{"compound": "L12 Pd3Sn", "space_group": "Pm-3m", "method": "PET-OMat-S+D3(BJ) (machine-learned potential)", "volume [Å^3/atom]": 15.8, "expt.": "volume = 15.71 Å³/atom (diffraction)"}
{"compound": "GaTe", "space_group": "R-3m", "system": "sheet, 3-layer slab", "method": "HISS", "computed lowest direct band-gap energy E_dir [eV]": 1.992, "expt.": "GaTe (P63/mmc): smallest direct gap = 1.45 eV (film, optical transmission)"}
{"compound": "HfPdAgAl", "space_group": "F-43m", "method": "PET-OMAD-S (machine-learned potential)", "compression modulus [GPa]": 141}
{"compound": "Sr2CdBi2", "space_group": "Cmc21", "method": "HSE06", "density [g/cm^3]": 6.553, "⟨dNN⟩ [Å]": 3.137, "unit cell dimension a [Å]": 4.885, "unit cell dimension b [Å]": 18.27, "c lattice constant [Å]": 8.013, "mean nearest-neighbour (NN) distance of bismuth for a coordination number of 2 [Å]": 3.022}
{"compound": "MgCu2GeSe4(100)", "space_group": "I-42m", "system": "11.4 Å thick", "method": "HISS", "remark": "doubtful: it includes the strain energy of another functional's geometry", "surface formation energy [J m⁻²]": 0.80}
{"compound": "Ca2IrRhZn4", "space_group": "Amm2", "method": "LDA", "volume [Å^3/atom]": 17.1}
{"compound": "SrCaAg3(010)", "space_group": "Cmcm", "system": "13.9 Å thick", "method": "PET-MAD-S 1.6 (machine-learned potential)", "surface formation energy [J m⁻²]": 0.56}
{"compound": "SrS2O6", "space_group": "R3", "method": "rVV10", "formation energy per atom [eV per atom]": -1.80}
{"compound": "Ag4HgGe2S7", "space_group": "Cc", "system": "Mg substituting for Ag (site 2 of 4), 1 in 8", "method": "r2SCAN", "computed largest energy gap near the Fermi level [eV]": 0.872, "computed HOMO-LUMO gap [eV]": 0.000}
{"compound": "MgPb2Se3", "space_group": "P-3m1", "method": "HSE06", "computed band gap [eV]": 0.64}
{"compound": "ScTi2Ru3(110)", "space_group": "P4/mmm", "system": "8.7 Å thick", "method": "r2SCAN", "surface formation energy [J m⁻²]": 2.56}
{"compound": "Mg2Hg2PbGe3As8", "space_group": "C2", "method": "MS2", "remark": "doubtful: it includes the strain energy of another functional's geometry", "formation energy per atom [eV per atom]": -0.10}
{"compound": "Mg2Au4CuSn(10-10)", "space_group": "R-3m", "system": "6.6 Å thick", "method": "r2SCAN", "surface formation energy [J m⁻²]": 0.88}
{"compound": "Tl3AsSeS2", "space_group": "Cm", "method": "PBEsol", "remark": "doubtful: the cell and its end members may not have kept one structure", "enthalpy of mixing ΔH_mix from the R3m end members Tl3AsSe3 and Tl3AsS3 [meV/atom]": -0.314}
{"compound": "FeNi2O4", "space_group": "Fd-3m", "system": "Mg substituting for Ni, 25% Mg", "method": "HSE06", "remark": "doubtful", "net spin magnetisation per cell [μ_B]": 6, "maximum site-projected spin moment [μ_B]": 4.078}
{"compound": "SrGaSi(11-20)", "space_group": "P-6m2", "system": "4.2 Å thick", "method": "HSE12s", "remark": "doubtful: it includes the strain energy of another functional's geometry", "surface formation energy [J m⁻²]": 0.92}